First-principles data

| formula | space group | system | method | remark | result | experimental value |
|---|---|---|---|---|---|---|
| Ga2SbP | I-42d | Ga vacancy, at the allowed chemical potentials that minimize its formation energy | r2SCAN with HSE06 band edges | - | E_f(q = +1, EF = E_VBM) 2.42 eV; E_f(q = 0, EF = E_VBM) 3.11 eV; E_f(q = -1, EF = E_VBM) 3.22 eV; E_f(q = -2, EF = E_VBM) 3.82 eV; E_f(q = -3, EF = E_VBM) 4.57 eV | - |
| OsZrAs | P-62m | (11-21) face, terminated by 2 As over 2 Zr | DFT-r2SCAN | - | workfunction 4.7 eV | - |
| ZrF | R-3m | - | r2SCAN+rVV10 | - | monolayer WF 3.25 eV; layer thickness z_max − z_min from atomic coordinates 4.95 Å; relaxation strain of the exfoliated layer -0.2 %; bulk interlayer spacing 7.09 Å; closest interlayer contact distance 2.87 Å | - |
| SnCa2O4 | Pbam | (111) face, terminated by 2 O over CaO, from the bulk band edges | DFT-r2SCAN | - | ionization energy 5.5 eV | - |
| AlFe7 | I4/mmm | isolated Si solute atom | DFT-r2SCAN | it replaces Al; with a chemical potential of -0.83 eV for the replaced atom | E_sol relative to the pure solute element -1.02 eV | - |
| wurtzite AlN | P63mc | Al vacancy | r2SCAN with HSE06 band edges | - | number of singly occupied orbitals in the -2 charge state 1; number of singly occupied orbitals in the -3 charge state 0.00 | - |
| K2In2B2P4O18H2 | P-1 | (011) face, terminated by O over K | DFT-r2SCAN | - | surface energy γ 0.6 J m⁻² | - |
| TiVMn2 | P4/mmm | dilute Ca solute | DFT-r2SCAN | it replaces Ti | solution energy referenced to the solute chemical potential at saturation 2.83 eV; ΔV 40.6 Å³ per solute atom | - |
| monoclinic VTe2 | C2/m | (40-1) surface, ending in Te over Te, V, Te and V | r2SCAN+rVV10 | - | workfunction 5.3 eV | VTe2 (P-3m1): work function = 4.7 eV (film, 1 layer, (001) face, 300 K, synchrotron photoemission) |
| Sr8Al7 | P213 | (111) surface, ending in 3 Sr over 3 Al and 3 Sr and, on the other side, ending in 3 Al over 3 Al and 3 Al | DFT-r2SCAN | - | avg. surface energy γs 0.65 J m⁻²; mean direction-averaged surface stress (tensile positive) 0.0 N/m | - |
| Cu3Ag3P2S8 | P1 | Cu vacancy, Wyckoff position 1a (0.49, 0.86, 0.75) | DFT-HSE06 | - | acceptor ionization energy (0/-1) 0.13 eV; (0/-1) acceptor level below the conduction band 2.20 eV | - |
| Zn2Sr2O2SeS | P3m1 | O-site F, Wyckoff position 1c at (2/3, 1/3, 0.94), chemical potential limit giving the lowest defect formation energy | r2SCAN with HSE06 band edges | further charges may be stable | E_f(q = +1, EF = E_VBM) -1.21 eV; E_f(q = -1, EF = E_VBM) 4.63 eV | - |
| B6P | R-3m | - | r2SCAN with HSE06 band edges | - | Fermi-level limit for hole doping measured upward from the top of the valence band -0.90 eV; depth of the n-type pinning level below EC 0.04 eV | - |
| PuCoAl | Amm2 | (010) surface, ending in Pu over Co | DFT-r2SCAN | - | magnetic moment within the atomic spheres of the uppermost Pu atoms 4.98 μ_B; magnetic moment within the atomic spheres of the uppermost Co atoms 1.20 μ_B | - |
| SrCuInS3 | P21/m | Ho on Sr's site | r2SCAN with HSE06 band edges | further charges may be stable | number of unpaired spins in the +1 charge state (4f electrons not counted) 0.00; number of unpaired spins in the 0 charge state (4f electrons not counted) 1 | - |
| W2Se3S | P-6m2 | (0001) surface, ending in S over W and, on the other side, ending in Se over W, Se, Se, W, Se and Se | r2SCAN+rVV10 | - | avg. surface energy γs 0.20 J m⁻²; cleavage energy per unit area 24.5 meV/Å^2; mean direction-averaged surface stress (tensile positive) 0.0 N/m | - |